Computed values

triclinic Hf2ZrSnS8 (P1, No. 1) (P = 1 GPa) was studied in r2SCAN+D3(BJ), where its volume equals 22 Å3/atom.
Within r2SCAN+D3(BJ), monoclinic C16H6S6 (C2/c, No. 15) (P = 6 GPa) (remark: without LO-TO splitting) is found to have a top zone-centre optical mode of 3294 cm⁻¹.
Within GW (G₀W₀@r2SCAN), rhombohedral InAl4N2P3 (R3m, No. 160) (+2% biaxial strain in (0001), no Poisson relaxation) is found to have a calculated electronic band gap of 0.9 eV.
monoclinic Ga2GeO5 (C2/c, No. 15) was studied in r2SCAN meta-GGA, where its Ga-site bond distance averaged over the first neighbor shell equals 2.146 Å.
Within PET-OMat-S (machine-learned potential), orthorhombic NbMo3C4 (Fmm2, No. 42) is found to have a heat of formation of -0.2 eV per atom.
Within GGA-PBEsol, hexagonal HfMnC (P-62m, No. 189) is found to have a heat of formation of -0.4 eV per atom.
orthorhombic Co2C (Pnnm, No. 58) (uniaxial ε_[100] = -2.25%, ε_⊥ = 0) was studied in r2SCAN meta-GGA, where its mean nearest-neighbour distance equals 1.868 Å, its shortest Co–neighbor distance in the first coordination shell equals 1.868 Å and its distance from cobalt to the furthest atom in its first coordination sphere equals 1.882 Å.
Within PET-MAD-S 1.6 (machine-learned potential), cubic RbCaRhF6 (F-43m, No. 216) is found to have a frequency of the lowest Γ-point optical mode (negative values denote imaginary frequencies) of -154.8 cm⁻¹.
Within r2SCAN meta-GGA, Mg3BeZn2S6 (Cm) is found to have an electron effective mass m* of 0.27 m_0.
As measured, unstrained AgInSe2 (I-42d) has a band gap of 1.2 eV (powder, optical band gap). Within PBE0, tetragonal AgInSe2 (+1% biaxial strain in (110), no Poisson relaxation) is found to have a calculated minimum direct band gap of 1.553 eV.
Within MACE-MPA-0 (machine-learned potential), hexagonal Cd3Y3RhCuZn (P-62c, No. 190) is found to have a modulus of rigidity (Hill average) of 28.20 GPa, a Young's modulus (Voigt–Reuss–Hill average) of 74.65 GPa, an elastic constant C11 of 103.9 GPa, an elastic constant C12 of 45.95 GPa, an elastic constant C13 of 62.73 GPa and an elastic constant C33 of 84.36 GPa.
rhombohedral Ti3Cr2 (R-3m, No. 166) was studied in r2SCAN meta-GGA, where its crystallographic density D_x equals 5.659 g/cm³, its mean nearest-neighbour distance equals 2.469 Å, its unit cell dimension a equals 4.345 Å, its c-axis lattice parameter equals 13.33 Å and its ⟨d⟩ from the Cr site to its 8 NNs equals 2.599 Å.
Within SevenNet-0 (machine-learned potential), MoAu8 (I4/mmm) is found to have a heat of formation of 0.1 eV per atom.
Within MACE-MPA-0 (machine-learned potential), Ba4As2O (I4mm) is found to have an elastic constant C44 of 13.71 GPa, a ν (Hill average) of 0.280, an isotropic aggregate V_P of 3.399 km/s, a transverse acoustic velocity v_T in polycrystalline form of 1.878 km/s and a Debye temperature derived from elastic moduli of 192.2 K.
trigonal SnCd3STe3 (P3m1, No. 156) was studied in HSE06 hybrid DFT, where its calculated minimum direct band gap equals 1.781 eV.
trigonal IrCoCu2Al6 (P-3m1, No. 164) (ordering with P-3m1 symmetry, 0% of pairs unlike) was studied in GGA-PBEsol, where its heat of formation equals -0.5 eV per atom.
When C22H14N2 (P21/c) at ambient pressure is measured, the volume is 9.59 Å³/atom (293 K, diffraction). Within HSE06+D3(BJ), monoclinic C22H14N2 (P2_1/c, No. 14) (P = 3 GPa) is found to have a volume of 8 Å3/atom.
Within DFT-LDA, hexagonal CHF3 (P6_3, No. 173) (P = 3 GPa) is found to have a volume of 9 Å3/atom.
Within optPBE-vdW, Ti6Ga2C (I4/mmm) (on the lattice of V6Ga2C) is found to have a density of states within about 0.2 eV of the Fermi energy of 1.153 states/eV per atom.
rhombohedral In7As3Bi4 (R3m, No. 160) was studied in PET-OMAD-S (machine-learned potential), where its heat of formation equals 0.0 eV per atom.
orthorhombic AgAlS2 (Ama2, No. 40) was studied in PET-OMAD-S (machine-learned potential), where its heat of formation equals -0.7 eV per atom.
When unstrained MgF2 (P42/mnm) is measured, the density is 3.18 g/cm³ (Irtran 1). When unstrained MgF2 (rutile, P42/mnm) is measured, a = 4.62, c = 3.05 Å. tetragonal MgF2 (+2% (110) biaxial strain) was studied in r2SCAN meta-GGA, where its unit cell dimension a equals 4.652 Å, its c-axis lattice parameter equals 3.107 Å, its crystallographic density D_x equals 3.079 g/cm³, its mean nearest-neighbour distance equals 1.996 Å, its shortest F–neighbor distance in the first coordination shell equals 1.973 Å and its distance from fluorine to the furthest atom in its first coordination sphere equals 2.031 Å.
monoclinic Hf2ZrTiN4 (C2/m, No. 12) (-1% axial strain in the [100] direction) was studied in DFT-LDA, where its density of states within about 0.2 eV of the Fermi energy equals 0.367 states/eV per atom.
Within HSE06 hybrid DFT, ZnAt2 (I-42d) is found to have a Debye temperature derived from elastic moduli of 81.24 K.